DFT results

LiCuCl2 (P3m1) by DFT-PBE → shear modulus (Hill average) 9.81 GPa, Young's modulus (Hill average) 26.85 GPa, elastic constant C11 49.72 GPa, elastic constant C12 30.41 GPa, elastic constant C13 23.40 GPa
ditantalum silicide (I4/mcm) by revPBE → density of states within about 0.2 eV of the Fermi level 0.532 states/eV per atom
IrPd2NiGe2 (P-4m2) by DFT (r2SCAN) → calculated band gap 0.00 eV
zirconium titanate(100) slab (Pmn2₁), 7.8 Å slab by PW91 → electron affinity 3.53 eV
rutile titanium dioxide (P4₂/mnm), In(Ti) defect, sublattice concentration 1/8 by AM05 → calculated widest gap near the Fermi level 1.969 eV, calculated gap between filled and empty levels 0.000 eV [observed: undoped TiO2 (rutile, P42/mnm): band gap 3.0 eV (direct)]
CdI2-type magnesium iodide by GLLB-SC → hole mass (harmonic mean over directions) 0.783 m_e
lead sulfite(010) slab (P2₁/m), 10.6 Å slab by HSE06@PBE → electron affinity 2.68 eV
boron nitride (P6̄m2), 2D form, 3L by DFT (LDA) → electron affinity 1.75 eV [observed: BN (cubic, F-43m): electron affinity -0.3 eV]
perovskite MgGeO3 (Pnma), (001) surface, 5.0 Å film by DFT (LDA) → ionization potential 6.37 eV
Al₂NiNb(100) slab (I4̄m2), 5.7 Å slab by DFT-PBE → mean distance to the nearest neighbour 2.610 Å, distance between the film's outermost nuclei 3.982 Å, shortest distance between two atoms 2.566 Å
Pb₇La₃ (Cmmm) by PBE+D3(BJ) → density of states within about 0.2 eV of the Fermi level 0.547 states/eV per atom
SnGeS₄ (P2/m) by PET-OMAD-S (machine-learned potential) (remark: doubtful: it includes the strain energy of another functional's geometry) → energy of formation -0.34 eV per atom
chalcopyrite copper indium diselenide(110) slab, 8.3 Å slab by DFT (LDA) → ionization potential 5.30 eV [observed: CuInSe2 (I-42d): ionisation energy 5.65 eV (single crystal, (011) face, photoelectron spectroscopy)]
TiKSe₂(112̄0) slab (R3m), 3.7 Å slab by DFT-PBEsol → electron affinity 3.26 eV
ZrSiC2 (R3m), (11-20) surface, 8.3 Å film by DFT-PBEsol (remark: doubtful: it includes the strain energy of another functional's geometry) → surface energy 1.59 J/m²
HfCoNiSi2 (I-4m2), (100) surface, 3.7 Å film by DFT-PBE → work function 4.41 eV
CuTeBr (Fddd), 2D form, 1L by PBE+D3(BJ) → ionization potential 5.03 eV
Hg₃CdSeTe₃ (Pmm2) by DFT-PBEsol → lattice constant a 4.544 Å, lattice constant b 4.547 Å, lattice constant c 12.76 Å
Sn₂SeTe(112̄0) slab (R3̄m), 6.5 Å slab by DFT (LDA) (remark: doubtful: it includes the strain energy of another functional's geometry) → surface energy 0.59 J/m²
TaNb5C2N4 (P1) by SCAN → density of states within about 0.4 eV of the Fermi level 0.331 states/eV per atom
MoNbN₂ (Pmm2), C(N) defect (next to 2 Mo and 4 Nb), x_C = 25% by PBE+rVV10L → density of states within about 0.4 eV of the Fermi level 0.256 states/eV per atom
Ti₆SeS₅ (P6̄m2) by DFT-PBEsol → lattice constant a 3.231 Å, lattice constant c 19.42 Å
Cd₂BaSb₂(101̄1) slab (P3̄m1), 11.0 Å slab by DFT (LDA) (remark: doubtful: it includes the strain energy of another functional's geometry) → surface energy 0.44 J/m²
CoFeLa₂Si₂ (P4̄m2), Pt(Co) defect, sublattice concentration 1/4 by DFT-PBEsol → substitution energy -0.77 eV
Sn₃Pt₂ (P6₃/mmc) by PET-OMAD-S (machine-learned potential) → energy of formation -0.53 eV per atom
Ta₂Ag₃NaSb₂O₁₂ (R3) by DFT-PBEsol → calculated band gap 1.60 eV
MgO (Fm-3m), neutral Mg vacancy, 32-atom cell, Mg-rich by DFT-PBE → defect formation energy 8.21 eV
Mg4CdZnO6 (P2/m), neutral Mg vacancy (site 2 of 2), 24-atom cell by DFT-PBEsol → net spin moment of the cell 2.001 μB, largest spin moment on one atom 0.305 μB
Ti₂ZrN₃(101̄0) slab (P3̄m1), 8.0 Å slab by rev-vdW-DF2 → density of states within about 0.2 eV of the Fermi level 0.540 states/eV per atom
BP, Si substituting for B in a sheet, 1 in 16 by optB86b-vdW → largest spin moment on one atom 0.142 μB
manganese phosphide, (100)-oriented film, ca. 8 Å thick, outermost phosphorus exchanged for tellurium by DFT (LDA) → density of states within about 0.2 eV of the Fermi level 0.690 states/eV per atom, spin polarisation near the Fermi level -34.06 %, largest spin moment on one atom 3.045 μB
AlCsSO (Imma) by DFT-PBE → energy of formation -1.87 eV per atom